Calculated properties

| Crystal | Space group | System | Functional | Remark | Result | experiment |
|---|---|---|---|---|---|---|
| Ag2NiAu | No. 123 | external pressure of 4.5 GPa | LDA | - | Fermi velocity averaged over the Fermi surface 5.080 10⁵ m/s | - |
| FeAlGe | No. 62 | - | PBEsol | - | frequency of the lowest Γ-point optical mode (negative values denote imaginary frequencies) 110.8 cm-1 | - |
| ordered YAuSi0.25Ge0.75 | No. 8 | (010) in-plane biaxial strain of +2.4% | r2SCAN | - | unit cell dimension a 17.22 Å; length of lattice vector b 4.298 Å; unit cell dimension c 7.780 Å; ρ_calc 8.980 g/cm^3; mean distance to the closest neighbouring atom 2.715 Å; minimum first-shell coordination distance d_min of Si 2.511 Å | - |
| Pb2GeTe4 | No. 11 | - | PBEsol | without LO-TO splitting | highest Γ-point phonon frequency 221 cm-1 | - |
| SrMgCr2O8 | I-4m2 | - | PBEsol | doubtful | hole conductivity effective mass (directional harmonic mean) 4.783 m_0 | - |
| AuRhO2 | No. 166 | shear strain of +5.4% between the [1-100] and [0001] directions | TASK | - | hole conductivity effective mass (directional harmonic mean) 1.788 m_0; median optical transition energy 3.897 eV | - |
| CaMgZnSi2 | No. 119 | cell parameters taken from CaAgZnSi2 | MACE-MPA-0 (machine-learned potential) | - | incompressibility 72 GPa | - |
| Ca5TaSb3O15 | P3m1 | - | PBEsol | - | volume per atom 12.7 Å3/atom | - |
| CoCrCl6 | No. 148 | - | PBEsol+SOC | - | electronic DOS in a window of about ±0.2 eV centered on the Fermi energy 0.764 states/eV per atom; maximum local spin moment 2.506 Bohr magnetons; maximum magnitude of the site-projected orbital moment 0.162 Bohr magnetons | - |
| CHN5O3 | No. 9 | - | r2SCAN+D3(BJ) | doubtful | electron band mass 8.45 m_0 | - |
| β-Ga2Se3 | - | +2% strain applied along the [001] axis | PBEsol | - | volume per atom 24.7 Å3/atom | unstrained Ga2Se3 (Cc): volume 24.56 Å³/atom (diffraction) |
| W2CrSe4Te2 | P3m1 | +1.5% biaxial strain in the (0001) plane | rev-vdW-DF2 | - | ΔE vs. the undeformed cell 5.762 meV atom⁻¹; mean in-plane stress σ∥ (positive = tensile) 2.735 GPa | - |
| FeAu5 | No. 12 | - | r2SCAN | - | volume per atom 16.9 Å3/atom | - |
| Tl2SeCl4Br2 | I4/mmm | -1.5% biaxial strain in the (001) plane | PET-OMat-S (machine-learned potential) | - | volume per atom 30.0 Å3/atom | - |
| ScCoBC | No. 6 | Pm ordered phase, 100% dissimilar pairs | MACE-MPA-0 (machine-learned potential) | - | volume per atom 10.9 Å3/atom | - |
| Nb2NiAl3 | No. 194 | - | SevenNet-l3i5 (machine-learned potential) | - | formation energy from the elements -0.51 eV atom⁻¹ | - |
| RuCo5Cu2 | No. 71 | shear strain of +1.5% between the [001] and [100] directions | PBEsol | - | electronic DOS in a window of about ±0.2 eV centered on the Fermi energy 1.245 states/eV per atom; spin polarization ratio near the Fermi energy -43.35 %; maximum local spin moment 1.566 Bohr magnetons; ΔE vs. the undeformed cell 1.209 meV atom⁻¹; shear stress τ 2.314 GPa | - |
| Sr4Al5La | P4/mmm | - | HSE06 | - | formation energy from the elements -0.15 eV atom⁻¹ | - |
| Sr2Pt3AuSn4 | No. 115 | - | PET-OMat-S (machine-learned potential) | - | volume per atom 24.2 Å3/atom | - |
| Mg2Pb3Se3S2 | Imm2 | -1.5% uniaxial strain along [100] | HSE06 | - | computed lowest direct band-gap energy E_dir 1.351 eV; ΔE vs. the undeformed cell 1.436 meV atom⁻¹; applied uniaxial stress (σ > 0 for tension) -1.210 GPa | - |
| hcp Cu | No. 194 | - | GFN1-xTB (tight binding) | - | frequency of the lowest Γ-point optical mode (negative values denote imaginary frequencies) 66.03 cm-1 | - |
| rhombohedral LaAlO3 | R-3c | - | TASK | doubtful | hole conductivity effective mass (directional harmonic mean) 1.616 m_0 | - |
| Mn4Co8Pb3Si | R-3m | - | r2SCAN | - | electronic DOS in a window of about ±0.4 eV centered on the Fermi energy 0.551 states/eV per atom; spin polarization ratio near the Fermi energy -0.47 %; maximum local spin moment 3.575 Bohr magnetons | - |
| CaZnSe2 | No. 122 | - | LDA | - | computed E_gap 1.53 eV | - |